- Sc5Ge2 (C2/c), (111) surface: PET-MAD, on structures that it relaxed and DFT didn't (remark: on (111), next to Sc) activation energy for NH3* dissociation (ML potential energies and geometries) 0.61 eV, MLIP transition-state energy for NH3 dissociation on MLIP-relaxed structures -0.606 eV, MLIP energy of adjacent coadsorbed NH3 fragments (MLIP-relaxed structures) -3.27 eV
- Sc2GeO5 (C2/c): r2SCAN compression modulus 129 GPa
- Ni2GeO4 (Fd-3m), (100) surface: r2SCAN+U (remark: about 0.9 eV less on a face of like energy) E_vac − E_CBM (semilocal DFT) 4.69 eV, E_vac − E_VBM (semilocal DFT) 7.51 eV
- AgTaWO6 (Ima2): r2SCAN+U density 6.79 g cm⁻³, energy relative to the most stable decomposition products 37 meV per atom
- SrWN3 (P2_1/c): HSE06 volume per atom 14.8 Å³/atom
- nickeline (NiAs) (P63/mmc), (10-10) surface, no spin: r2SCAN+rVV10 surface energy 1.17 J/m2
- Ta3Ru5B2 (P4/mbm): PBEsol density 13.62 g cm⁻³, energy relative to the most stable decomposition products -44 meV per atom, Fermi-level density of states 0.13 per eV per atom
- LiN3 (C2/m): r2SCAN+rVV10 compression modulus 43 GPa; vs measured: bulk modulus 19.1 GPa (equation of state)
- Lu2Ge2O7 (C2/m), O vacancy defect: the study of a defect (r2SCAN, against HSE06's band edges) formation energy of V_O at midgap in the O-poor limit 0.37 eV
- Sc15VC8 (P3m1): r2SCAN modulus of rigidity 36 GPa, Young's modulus 93 GPa
- Pt3Be2 (P-3m1): r2SCAN volume per atom 12.7 Å³/atom
- Y2Co2Ge2C (C2/m): r2SCAN total magnetic moment per atom 0.00 μ_B/atom
- ZnZrNb2O8 (C2/c): HSEsol formation energy -2.85 eV atom⁻¹
- MnPd2 (Pnma): r2SCAN density 9.98 g cm⁻³, energy relative to the most stable decomposition products -14 meV per atom, energy of cohesion 4.26 eV atom⁻¹, Fermi-level density of states 0.20 per eV per atom
- HoVO3 (Pnma), (121) surface: r2SCAN+U energy of adsorption of NH3 at a metal or metalloid ion site -1.38 eV
- ScInSe2 (R-3m): r2SCAN modulus of rigidity 27 GPa, Young's modulus 67 GPa
- Sb3AsS6 (Pmc21), Ga on As's site: the study of a defect (r2SCAN+rVV10, against HSE06's band edges) defect formation enthalpy at mid-gap E_F under the growth conditions most favourable to the defect 0.66 eV
- CaPdF4 (I4/mcm), (100) surface: r2SCAN surface energy 0.48 J/m2
- Ba2Si5N8 (Pmn2_1): an estimate of Ce³⁺'s light (r2SCAN+U ΔSCF and a learned potential's force constants, scaled to measurement) estimated Ce³⁺ 5d–4f photoluminescence (PL) energy 2.62 eV
- Bi17In6GaO36 (P1), without spin polarization: r2SCANh formation energy -1.36 eV atom⁻¹
- MgZnSe2 (Pmn21): DD-RSH-CAM with spin-orbit coupling computed energy band gap 3.67 eV
- ScCu5 (F-43m): r2SCAN volume per atom 13.2 Å³/atom
- Mg5Au2 (P63/mmc), neutral Mg vacancy, Mg-rich: r2SCAN defect formation enthalpy ΔH_f 1.26 eV
- Ba2NbVO6 (I4/mmm), double counting: following, kelvin: 600: r2SCAN+DMFT at 600 K, paramagnetic largest long-lived local moment along one axis in paramagnetic DMFT 1.92 μ_B